DFT results

r²SCAN predicts that gamma-nickel orthosilicate (-1.5% biaxial strain in the (111) plane) has a net moment of 0.57 μB per atom.

r²SCAN predicts that monoclinic Al$_2$Li$_2$SeS$_3$ [C2] has a mean electron mass of 0.42 electron masses.

GGA-PBEsol predicts that orthorhombic ZnPd$_3$ [Pmmm] (on the lattice of Rh3Zn) has a resistivity at 300 K of 6.6 μΩ cm.

PET-OMAD-S (machine-learned potential) predicts that rhombohedral AuSr$_2$P [R-3m] (remark: without LO-TO splitting) has a top optical phonon of 212 cm⁻¹.

BEEF-vdW gives 1T-niobium diselenide (at 2 GPa) a lowest optical phonon at the zone centre (negative if imaginary) of 146.3 cm⁻¹.

DFT-LDA gives 1T-palladium ditelluride a volume of 23.5 Å³ per atom. When PdTe2 (P-3m1) is measured, the volume is 23.90 Å³/atom (113 K, diffraction).

GGA-PBEsol predicts that tetragonal MgB$_2$C$_2$ [I4/mcm] has a hole mass (harmonic mean over directions) of 0.367 m_e.

BEEF-vdW predicts that trigonal zinc bromide [P-3m1] (remark: without LO-TO splitting) has a top optical phonon of 190 cm⁻¹.